Calculated properties

When tetragonal O3PbTi [P4mm] is calculated with r2SCAN+rVV10, the theoretical largest gap near EF is 2.039 eV and the theoretical highest occupied to lowest unoccupied eigenvalue gap is 2.039 eV.
We ran HSE06 on a neutral Te vacancy in Mo2Se3Te [R3m] (24-atom cell) and found that its theoretical largest gap near EF is 0.786 eV and its theoretical highest occupied to lowest unoccupied eigenvalue gap is 0.786 eV. In the lab, Mo2Se3Te (alloy, P63/mmc) shows an optical gap of 1.42 eV (1 layer, photoluminescence peak).
We ran PBEsol on the Ba_{K} defect (site 1 of 2) in Cu2K4PSb [Amm2] (1-in-16 replacement) and found that its theoretical largest gap near EF is 1.019 eV and its theoretical highest occupied to lowest unoccupied eigenvalue gap is 0.000 eV.
When AlCdSbSe [R3m] is calculated with DD-r2SCANH (remark: doubtful: differences from other cells or methods may come from unequal k-meshes, smearings or other settings), the theoretical largest gap near EF is 1.460 eV and the theoretical highest occupied to lowest unoccupied eigenvalue gap is 1.460 eV.
When ordered In0.6Al0.4As [I-4m2] is calculated with HSE06, the theoretical largest gap near EF is 1.122 eV and the theoretical highest occupied to lowest unoccupied eigenvalue gap is 1.122 eV.
We ran HSE06 on the O_{N} defect (next to 5 Al and 1 Ga) in Al5Ga2N7 [C2/m] (with 14.3% oxygen) and found that its theoretical largest gap near EF is 3.053 eV and its theoretical highest occupied to lowest unoccupied eigenvalue gap is 0.000 eV.
We ran PBEsol0 on In2Ga4PSb5 [P3m1] (remark: doubtful) and found that its theoretical largest gap near EF is 0.464 eV and its theoretical highest occupied to lowest unoccupied eigenvalue gap is 0.464 eV.
We ran RS-DDH on La3LuO6 [Pm] and found that its theoretical largest gap near EF is 5.851 eV and its theoretical highest occupied to lowest unoccupied eigenvalue gap is 5.851 eV.
When the B_{Ga} defect (site 1 of 3) in AsGa3In4P6 [R3m] (1-in-9 replacement) is calculated with SOGGA11-X, the theoretical largest gap near EF is 2.451 eV and the theoretical highest occupied to lowest unoccupied eigenvalue gap is 2.451 eV.
We ran HISS on a neutral O vacancy (site 3 of 4) in LiFeSiO4 [Pc] (28-atom cell) (remark: doubtful) and found that its theoretical largest gap near EF is 2.347 eV.
When N3TaZr [Pnma] is calculated with GW (G0W0@r2SCAN), the theoretical largest gap near EF is 0.286 eV and the theoretical highest occupied to lowest unoccupied eigenvalue gap is 0.286 eV.
When a neutral Al vacancy (site 1 of 5) in AlN [R3m] (70-atom cell) is calculated with optB86b-vdW, the theoretical largest gap near EF is 2.857 eV and the theoretical highest occupied to lowest unoccupied eigenvalue gap is 0.754 eV. In experiments on undoped AlN (wurtzite, P63mc), the band gap is 6.0 eV (300 K).
When the Mg_{Tl} defect in AgCl6CrTl2 [C2/m] (1-in-8 replacement) is calculated with SCAN0 (remark: doubtful), the theoretical largest gap near EF is 1.895 eV and the theoretical highest occupied to lowest unoccupied eigenvalue gap is 1.895 eV.
When chalcopyrite CdSnP2 [I-42d] is calculated with AM05, the theoretical largest gap near EF is 0.446 eV and the theoretical highest occupied to lowest unoccupied eigenvalue gap is 0.446 eV. In experiments on it, the band gap is 1.16 eV (chalcopyrite, 300 K, direct, undoped).
We ran TASK on a neutral Sc vacancy in ScCd3InO6 [R3m] (44-atom cell) and found that its theoretical largest gap near EF is 1.724 eV and its theoretical highest occupied to lowest unoccupied eigenvalue gap is 0.000 eV.
When the Sn_{Al} defect (site 9 of 9) in ordered In0.1Al0.9Sb [P1] (1-in-18 replacement) is calculated with r²SCAN, the theoretical largest gap near EF is 0.582 eV and the theoretical highest occupied to lowest unoccupied eigenvalue gap is 0.000 eV.
We ran r²SCAN on the Ge_{Cu} defect in chalcopyrite CuInTe2 (1-in-8 replacement) and found that its theoretical largest gap near EF is 0.335 eV and its theoretical highest occupied to lowest unoccupied eigenvalue gap is 0.000 eV. Experiment gives undoped CuInTe2 (chalcopyrite, I-42d) a band gap of 0.95 eV (298 K).
When the In_{Al} (q = 0) defect in AlAsInSb [P3m1] (36 atoms per supercell) is calculated with r2SCANh, the theoretical largest gap near EF is 0.773 eV and the theoretical highest occupied to lowest unoccupied eigenvalue gap is 0.773 eV.
We ran r²SCAN on BaCINO [Pnma] and found that its theoretical largest gap near EF is 5.091 eV and its theoretical highest occupied to lowest unoccupied eigenvalue gap is 5.091 eV.
When the Hf_{V} defect (site 2 of 2) in O6Sc3V [R-3] (1-in-4 replacement) is calculated with r2SCAN+rVV10, the theoretical largest gap near EF is 2.799 eV and the theoretical highest occupied to lowest unoccupied eigenvalue gap is 0.000 eV.
We ran HSE06 on In substituting for Se in PdSe2O5 [C2/c] (1 in 8) (remark: doubtful) and found that its theoretical largest gap near EF is 1.504 eV.
When Al substituting for Sn in RbSnBi [P63mc] (1 in 8) is calculated with r2SCAN0, the theoretical largest gap near EF is 0.655 eV, the theoretical highest occupied to lowest unoccupied eigenvalue gap is 0.655 eV, the total magnetic moment per cell is 1 Bohr magnetons and the maximum local spin moment is 0.217 Bohr magnetons.
We ran HSE06 on CdZn4Se2Te3 [Cm] and found that its theoretical largest gap near EF is 1.763 eV and its theoretical highest occupied to lowest unoccupied eigenvalue gap is 1.763 eV.
When Ba2LaO6Ru [R-3] is calculated with optPBE-vdW (remark: not the ground state), the theoretical largest gap near EF is 0.240 eV and the theoretical highest occupied to lowest unoccupied eigenvalue gap is 0.240 eV.